We ran PET-MAD-S 1.6 (machine-learned potential) on Ba2MgBr6 (space group P-3m1) and found that its volume per atom is 34.2 A^3/atom.

We ran SevenNet-l3i5 (machine-learned potential) on CaZn$_5$O$_6$ (space group P-4m2) and found that its volume per atom is 13.2 A^3/atom.

We ran DFT (r2SCAN) on InGaO$_3$ (space group R3c) (-0.8% biaxial strain parallel to (11-20)) and found that its volume per atom is 11.0 A^3/atom. As measured, unstrained InGaO3 (P63/mmc) has a volume of 11.42 Å³/atom (diffraction).

When Sr2InSbS6 (space group Pmm2) is calculated with PET-OMat-S (machine-learned potential), the volume per atom is 27.2 A^3/atom.